First-principles data

Crystal & Symmetry & Case & observed & Method & Remark & Result \\
\hline
VCrIr$_{3}$Mn$_{3}$ & P$\bar{6}$m2, No. 187 & - & - & PBEsol & - & density of states within about 0.2 eV of the Fermi level 1.297 states/eV per atom \\
InCu$_{2}$PSe$_{4}$ & I$\bar{4}$2m, No. 121 & - & - & HLE17 & - & electron effective mass 0.42 electron masses \\
Ga2Te5 & I4/m & +2.25% uniaxial strain along [100], other dimensions held & Ga2Te5 (I4/m): smallest direct gap 1.36 eV (film, optical absorption corrected for scattering) & LDA (VWN) & - & calculated smallest direct gap 1.035 eV \\
NbS$_{2}$F$_{2}$ & P$\bar{1}$, No. 2 & - & - & rVV10 & - & bulk modulus 42 GPa \\
As$_{2}$Sb$_{2}$S$_{3}$ & R$\bar{3}$m, No. 166 & - & - & LDA & - & lowest optical phonon at the zone centre (negative if imaginary) 34.90 cm⁻¹ \\
TaWRu$_{4}$Pt$_{2}$ & I4/mmm, No. 139 & - & - & r2SCAN+rVV10 & - & formation energy -0.4 eV per atom \\
K2MgBrClI2 & Immm & - & - & r2SCAN+D4 & - & electron effective mass 0.44 electron masses \\
zinc dibromide & P$\bar{3}$m1, No. 164 & - & - & HSE06+D3 & - & calculated band gap 4.5 eV \\
Tl2ZnGeS4 & I-42m & on the lattice of Tl2CdGeS4 & - & HSE06 & - & calculated band gap 1.6 eV \\
LiCa$_{2}$SbO & P4/mmm, No. 123 & - & - & LDA & doubtful: the gap is so narrow that the bands may be inverted & electron effective mass 0.10 electron masses \\
SrMg2Sn2 & I4/mmm & +2.4% uniaxial strain along [110] & - & HSE06 & without LO-TO splitting & highest zone-center phonon 250 cm⁻¹ \\
GaAl$_{2}$N$_{2}$P & P3m1, No. 156 & - & - & PBEsol & doubtful & Drude plasma energy (mean over directions) 2.323 eV; Drude plasma energy (along c) 1.803 eV; resistivity times mean free path, ρλ (along c) 79.21 10⁻¹⁶ Ω m² \\